{"compound": "GaAl3As4", "space_group": "Amm2", "system": "-2.4% biaxial strain in the (100) plane", "method": "GLLB-SC", "computed direct band gap [eV]": 1.648, "observed": "unstrained Ga0.25Al0.75As (alloy, F-43m): smallest direct gap 2.42 eV (300 K, Schottky barrier photoresponse)"}
{"compound": "CuCrS2", "space_group": "R-3m", "method": "GGA-PBEsol", "highest spin moment of any atom [μB]": 2.810, "observed": "CuCrS2 (R3m): ordered moment 2.37 μB (for Cr, by neutron diffraction)"}
{"compound": "trigonal In3P2Sb", "space_group": "P3m1", "system": "(0001) plane strained biaxially by +2%", "method": "HSE", "computed energy band gap [eV]": 0.00}
{"compound": "TiNb3Ru8", "space_group": "P-4m2", "system": "on the lattice of TiNb3Co8", "method": "optB88-vdW", "density of states within about 0.4 eV of the Fermi energy [states/eV per atom]": 0.923}